Mo3Ge4Si2 (C2/m, monoclinic), neutral vacancy on the molybdenum sublattice (V_Mo) (next to 5 Ge and 5 Si), 27-atom host supercell; HSE06 hybrid DFT; density of electronic states g(E) within roughly 0.4 eV on either side of the Fermi level 0.102 states/eV per atom
Sb2SSeTe (Cm, monoclinic), atomically thin sheet, 2-layer; rVV10 (remark: doubtful); VBM depth below vacuum 5.7 eV
ordered Mn2Ga0.5Al2.5 (100) (C2/m, monoclinic), 11.8 Å slab; BLYP; work function Φ 4.1 eV
NbPt6Ni2, (100) surface slab, thickness: approx. 11 Å, indexing: ordered cell; MS-B86bl; computed energy band gap 0.0 eV
FeCo2Pt (P4/mmm, tetragonal), nickel-on-cobalt substitution (Ni_Co), on 1 of 16 sublattice sites; r²SCAN-L; density of electronic states g(E) within roughly 0.4 eV on either side of the Fermi level 0.861 states/eV per atom; spin polarization ratio near the Fermi energy -54.61 %; total spin magnetic moment of the cell 51.73 μB; largest on-site spin moment 2.870 μB
Cu2Al3 (P-3m1), Ag substituting for Al (11-fold site), 1 in 18; HSE06 hybrid DFT (remark: doubtful); substitutional energy -0.3 eV
Sc5Bi (Cmmm, orthorhombic); HSE06 hybrid DFT; computed energy band gap 0.0 eV
breyite (calcium metasilicate) (P-1, triclinic), palladium-on-silicon substitution (Pd_Si) (site 2 of 3), on 1 of 6 sublattice sites; r2SCAN meta-GGA; computed HOMO-LUMO energy gap ΔE_HL 1.032 eV
strontium orthosilicate (Sr2SiO4) (Fddd, orthorhombic), (001) surface plane, 6.4 Å slab; rigid-ion Morse (force field); E_surf 0.8 J/m2
MnNi3Zn2 (P-3m1, trigonal); DFT (PBEsol) (remark: without LO-TO splitting); highest-frequency Γ mode without LO–TO splitting 267 1/cm
PtGeSb (010) (P2_1/c, monoclinic), 9.7 Å slab; SG4; work function Φ 4.6 eV
CsK2AsO4 (I-42m), (100) surface, 9.6 Å film; r2SCAN meta-GGA; VBM depth below vacuum 5.5 eV
Cd2GeSiP4 (I-4, tetragonal), mercury-on-cadmium substitution (Hg_Cd) (site 2 of 2), on 1 of 10 sublattice sites; r2SCAN meta-GGA; substitutional energy 0.7 eV
Sc2CrH6 (111) (Fm-3m, cubic), 11.2 Å slab; HSE06 hybrid DFT; E_surf 1.1 J/m2
NiZn2Al6 (10-10) (P-62m, hexagonal), 17.9 Å slab; DFT-LDA (remark: doubtful: the k-mesh, or the interpolation on it, may be too coarse); density of electronic states g(E) within roughly 0.2 eV on either side of the Fermi level 0.301 states/eV per atom
kesterite-type copper zinc germanium sulfide, nickel-on-germanium substitution (Ni_Ge), on 1 of 5 sublattice sites; HSE06 hybrid DFT; computed widest band gap in the vicinity of the Fermi level 0.798 eV; computed HOMO-LUMO energy gap ΔE_HL 0.000 eV; total spin magnetic moment of the cell 2 μB; largest on-site spin moment 1.504 μB [experimental value: undoped Cu2ZnGeS4 (I-4): band gap = 2.25 eV (single crystal, spectroscopic ellipsometry at room temperature)]